Simulation summary

Zn₂NBr (space group #33), (1 0 0) surface plane, film 9.3 angstroms in thickness by HISS+SOC -> calculated smallest direct gap 3.465 eV [lab value: bulk Zn2NBr (Pna21): band gap = 3.28 eV]
Ag3LaGa2O6 (space group C2/m) by SevenNet-0 (machine-learned potential) -> volume 14.6 Å³/atom
Mg₃N₂ (space group #194), S_N defect (5-fold site), 1 out of 28 by r²SCAN -> lattice constant a 3.487 Å, lattice constant c 12.24 Å, mean distance from the doped site to its 5 nearest neighbours 2.337 Å, change in volume per atom 3.004 %
LaPt₂Ga (space group #194) by PET-OMAD-S (machine-learned potential) (remark: without LO-TO splitting) -> highest zone-center phonon 182 cm-1
AlB2-type YB₂ by r²SCAN -> lattice constant a 3.300 Å, lattice constant c 3.864 Å [lab value: a = 3.298, c = 3.843 Å (hexagonal)]
BaCaB₄F₁₆ (space group #12) by HSE06 (remark: doubtful) -> hole mass (harmonic mean over directions) 4.445 m_e
brownmillerite Ca₂Al₂O₅ by SevenNet-0 (machine-learned potential) -> volume 11.6 Å³/atom
Cr5Al (space group P4/mmm), (101) surface, 10.9 Å film by r²SCAN (remark: doubtful) -> surface energy 2.43 J/m2
TiS₂ (space group #12), ultrathin sheet, 1 monolayer by rVV10 -> ionization potential 5.95 eV
Sr₅Cu₃ (space group #69), neutral Vac_Cu defect (9-fold site), supercell size: 32 atoms by vdW-DF -> density of states within about 0.4 eV of the Fermi level 0.734 states/eV per atom
Ca₃MgC₆ (space group #6) by PBEsol (remark: doubtful: the cell and its end members may not have kept one structure) -> energy of mixing from Mg2C3 and Ca2C3 in the Pnnm structure 12.53 meV/atom
BaPd₃Ga₄ (space group #123), Zn_Ga defect, 1 out of 16 by r2SCAN+SOC (remark: doubtful: it includes the strain energy of another functional's geometry) -> substitution energy 0.34 eV